DFT results

Compound  Space group  Case  Theory  Remark  Result  lab value
Mg₂TeSe  I-42d, #122  mobile electrons  HSE06 with spin–orbit coupling  -  Seebeck coefficient at 600 K (doping 1e+18 per cm³) -376 μV/K; Seebeck coefficient at 600 K (doping 1e+19 per cm³) -190 μV/K; Seebeck coefficient at 600 K (doping 1e+20 per cm³) -84 μV/K  -
Mg₂GeSiN₄  Pmn2₁, #31  at T = 600 K  r2SCAN  -  lattice thermal conductivity within one 100 nm grain (a) 18 W/(m K); lattice thermal conductivity within one 100 nm grain (b) 9.2 W/(m K); lattice thermal conductivity within one 100 nm grain (c) 15 W/(m K)  -
BiPdSbO₆  P-31c, #163  -  r2SCAN  -  vibrational free energy (50 K) 67 meV/atom; vibrational free energy (100 K) 65 meV/atom; vibrational free energy (200 K) 55 meV/atom; vibrational free energy (298 K) 38 meV/atom; vibrational free energy (600 K) -51 meV/atom; vibrational free energy (1000 K) -223 meV/atom  -
rock-salt CaS  Fm-3m  at 600 K  r2SCAN  -  lattice thermal conductivity 12 W/(m K); isotopically pure lattice thermal conductivity 12 W/(m K); lattice thermal conductivity in 100 nm grains 8.4 W/(m K); lattice thermal diffusivity 6.6 mm²/s; isochoric heat capacity 1.76 MJ/(m³ K); heat capacity weighted anharmonic linewidth percent of frequency 1.9  -
BaLaCrO4  I4mm  -  r2SCAN+U  -  energy above hull 6 meV/atom; density 6.59 g/cm³  -
Cu₂InAlTe₄  I-4, #82  -  r2SCAN and r2SCAN+rVV10  -  largest Pockels coefficient 5.12 pm/V; largest n3r 159 pm/V; largest n3r over the permittivity along the field 13.5 pm/V  -
CsCd(NO₂)₃  R3, #146  -  r2SCAN  -  highest phonon frequency 1401 cm-1; highest longitudinal phonon frequency at gamma 1400 cm-1; mean phonon frequency 440 cm-1; Debye temperature of the mean phonon frequency 845 K; widest phonon gap 448 cm-1; zero point energy 81.9 meV/atom  -
BaP₂O₆  P2₁2₁2₁, #19  -  r2SCAN  signs depend on the cell's orientation  second-harmonic coefficient (d14) 0.07 pm/V  -
hexagonal AgNiO₂  P6₃/mmc, #194  -  PBEsol  -  resistivity at 300 K (a) 130 μΩ cm; resistivity at 300 K (c) 200 μΩ cm  -
YScO3  P63/mmc  holes  r2SCAN with spin–orbit coupling  -  Seebeck coefficient at 600 K (doping 1e+18 per cm³) 764 μV/K; Seebeck coefficient at 600 K (doping 1e+19 per cm³) 566 μV/K; Seebeck coefficient at 600 K (doping 1e+20 per cm³) 371 μV/K; Seebeck coefficient at 600 K (doping 1e+21 per cm³) 197 μV/K  -
Ga₄BiAs₃  Amm2, #38  -  r2SCAN+rVV10  -  rms displacement at 298 K (As, a) 0.091 Å; rms displacement at 298 K (As, b) 0.093 Å; rms displacement at 298 K (As, c) 0.092 Å  -
Cu₂PO₄  P-1, #2  -  PBEsol+U  -  strongest infrared line 956 cm-1; strongest infrared line's intensity 798 km/mol; total infrared intensity 4337 km/mol; highest polar longitudinal frequency 1170 cm-1  -
CdIn4P4Se  R3m  -  r2SCAN and r2SCAN+rVV10  signs depend on the cell's orientation  Pockels coefficient (r33) -3.43 pm/V; Pockels coefficient (r22) 2.46 pm/V; Pockels coefficient (r51) 1.96 pm/V; Pockels coefficient (r13) 1.90 pm/V  -
V₂O₅  Pnma, #62  -  r2SCAN+rVV10  -  volume 12 Å³ per atom  V2O5 (Pmmn): volume 12.65 Å³/atom (diffraction)
defect chalcopyrite HgIn₂Se₄  -  p-type conduction  r2SCAN with spin–orbit coupling  The undoped crystal's own electrons and holes change the coefficient by 10 μV/K or more up to 10¹⁸ per cm³ at 900 K, and the second set's often at heavier doping and lower temperature too. Those values hang on the gap, and on giving electrons and holes the same relaxation time. r2SCAN usually makes a gap too narrow. HSE06 gives these bands a gap of 1.33 eV  highest power factor over relaxation time (with a coefficient of at least 100 microvolt per K, 300 K) 7.6 ×10¹⁰ W/(m K² s)  -
HgIn₄Te₃  P2/c, #13  -  r2SCAN+rVV10  -  mean on site force constant (Hg) 46 N/m; mean on site force constant (In) 44 N/m; mean on site force constant (Te) 57 N/m  -